Simulation summary

## TaRhAl₂ (P4/mmm)
DFT (r2SCAN) results
E_f: -0.51 eV/atom

## LaRh₂B₂C (I4/mmm)
WC results
remark: doubtful: it includes the strain energy of another functional's geometry
E_f: -0.60 eV/atom

## CuAu-ordered GaAlN₂ (P4̄m2)
DFT (PBE) results
E_f: -0.93 eV/atom

## ScGaN₂ (P3m1)
DFT (LDA) results
remark: doubtful: it includes the strain energy of another functional's geometry
E_f: -1.29 eV/atom

## RuIrCuPt (P4mm)
DFT (PBE) results
E_f: -0.03 eV/atom

## LaZn₅ (P6/mmm)
LAK results
remark: doubtful: it includes the strain energy of another functional's geometry
E_f: -0.32 eV/atom
measured: formation enthalpy = -0.325 eV per atom (give or take 0.039, at 298 K, by solution calorimetry in tin)

## SrMgGe (P-6m2)
PET-OMat-S (machine-learned potential) results
E_f: -0.40 eV/atom

## InAuPdSn (P3m1)
DFT (r2SCAN) results
E_f: -0.37 eV/atom

## Al3N2P (P3m1)
PET-MAD-S 1.6 (machine-learned potential) results
E_f: -1.03 eV/atom

## Nb₂MoB₆ (R3̄m)
DFT (PBE) results
E_f: -0.59 eV/atom

## ScYN2 (P4/nmm)
DFT (r2SCAN) results
E_f: -2.06 eV/atom

## strontium monosilicide (SrSi) (Cmcm)
PET-OMAD-S (machine-learned potential) results
E_f: -0.52 eV/atom
measured: formation enthalpy = -103.4 kJ/mol (powder, 298 K, Knudsen effusion mass spectrometry and weight loss)

## B2NP (I-42d)
DFT (PBEsol) results
E_f: -0.52 eV/atom

## Ni3Sn2Te2 (R-3m)
DFT (LDA) results
remark: doubtful: it includes the strain energy of another functional's geometry
E_f: -0.04 eV/atom

## WTaN2 (P3m1)
PET-OMAD-S (machine-learned potential) results
E_f: -0.53 eV/atom

## TaNbC₂ (P4/mmm)
TPSS results
E_f: -0.70 eV/atom

## RuCuAl (I4mm)
PET-OMat-S (machine-learned potential) results
E_f: -0.18 eV/atom

## AlB2-type magnesium diboride (P6/mmm)
DFT (PBEsol) results
E_f: -0.13 eV/atom
measured: formation enthalpy = -51.5 kJ/mol (calorimetry)

## Ta2IrCu (I4/mmm)
DFT (r2SCAN) results
E_f: -0.23 eV/atom

## LuCuS₂ (P3m1)
DFT (LDA) results
E_f: -1.49 eV/atom

## B₄C₃ (R3̄m)
DFT (PBEsol) results
E_f: 0.22 eV/atom

## MgZnSe2 (P3m1)
DFT (PBEsol) results
E_f: -0.92 eV/atom

## YAuGe (P63mc)
DFT (PBEsol) results
E_f: -0.91 eV/atom

## YZnSn (P6₃/mmc)
PET-OMAD-S (machine-learned potential) results
E_f: -0.60 eV/atom

## Cr3Si-type Ti₃Pt
DFT (LDA) results
E_f: -0.71 eV/atom

## Al₃PSb₂ (Imm2)
DFT (PBE) results
E_f: -0.29 eV/atom

## L12 ScGa3 (Pm-3m)
WC results
remark: doubtful: it includes the strain energy of another functional's geometry
E_f: -0.56 eV/atom

## HfTiN₂ (P4/nmm)
DFT (PBEsol) results
E_f: -1.87 eV/atom

## RuCuTi₂ (P4/mmm)
DFT (PBEsol) results
E_f: -0.39 eV/atom

## InBP₂ (P4̄m2)
DFT (PBEsol) results
E_f: 0.05 eV/atom

## thallium iodide (TlI) (Cmcm)
DFT (PBE) results
E_f: -0.75 eV/atom
measured: formation enthalpy = -29.6 kcal/mol, or -0.642 eV/atom (single crystal, 298 K)

## VNbCN (R3m)
DFT (r2SCAN) results
E_f: -0.89 eV/atom